crystal	symmetry	experiment	method	remark	result
BrCsI2Pb perovskite	P4/mmm	-	SCAN	-	effective mass of electrons 0.17 m0
InS (indium(II) sulfide)	P-6m2	InS (Pnnm): highest zone-centre phonon 317.6 cm⁻¹ (single crystal, 300 K, Raman scattering)	r2SCAN+rVV10	without LO-TO splitting	highest optical phonon frequency at Γ 297 cm^-1